As measured, BaNbO3 (Pm-3m) has a = 4.039 Å (diffraction). According to r2SCAN, cubic perovskite BaNbO3 in Pm-3m has a D_calc of 6.704 g/cm3, an average nearest-neighbor distance ⟨d_NN⟩ of 2.220 Å, an a-axis lattice constant of 4.100 Å and an avg. NN distance at the Ba site (12 neighbors) of 2.899 Å. At the r2SCAN level, MgSnSSe in P-4m2 shows a D_calc of 3.543 g/cm3, an average nearest-neighbor distance ⟨d_NN⟩ of 2.604 Å, an a-axis lattice constant of 4.292 Å, a length of lattice vector c of 12.93 Å and an avg. NN distance at the Sn site (4 neighbors) of 2.851 Å. When SnI2 (monoclinic, C2/m) is measured, the density is 5285 kg/m³ (298 K). At the r²SCAN+rVV10 level, SnI2 (tin(II) iodide) in R-3m shows a D_calc of 5.021 g/cm3, an average nearest-neighbor distance ⟨d_NN⟩ of 3.188 Å, an a-axis lattice constant of 4.479 Å, a length of lattice vector c of 21.28 Å and an avg. NN distance at the Sn site (6 neighbors) of 3.188 Å. According to r2SCAN, Mg3Pd2PtGa3 in P-62m has a D_calc of 7.654 g/cm3, an average nearest-neighbor distance ⟨d_NN⟩ of 2.658 Å, an a-axis lattice constant of 7.100 Å, a length of lattice vector c of 3.429 Å and an avg. NN distance at the Pt site (9 neighbors) of 2.658 Å.